rhombohedral Zn2In2S5 (zinc indium sulfide) in R3m, rhombohedral / revPBE / computed band gap: 0.0 eV; vs experiment: band gap 2.65 eV (IIIa, 77 K, direct, E perpendicular to c, reflection)
cubic La2O3 in Ia-3, cubic / BLYP / formation energy: -3.6 eV/atom; vs experiment: La2O3 (hexagonal, P-3m1): formation enthalpy -428.7 kcal/mol (298.15 K)
monoclinic Na2In2GeSe6 in Cc, monoclinic / rVV10 / formation energy: -0.7 eV/atom
cubic Tl2O3 / B3LYP / formation energy: -0.6 eV/atom; vs experiment: formation enthalpy -394.6 kJ/mol (Mn2O3 type (D5_3), 298 K)
hexagonal YbAgGe (ytterbium silver germanide) in P-62m, hexagonal / HSE06 / bulk modulus: 61 GPa
NaCl-type CsF / r2SCAN0 / computed least direct gap: 8.55 eV
UO in Fm-3m / vdW-DF-cx / formation energy: -2.3 eV/atom
demicheleite-(Br) (BiSBr) in Pnma, orthorhombic / OFR2 / formation energy: -0.6 eV/atom; vs experiment: formation enthalpy -168 kJ/mol, or -0.581 eV per atom (give or take 0.02, at 298 K, from decomposition pressures)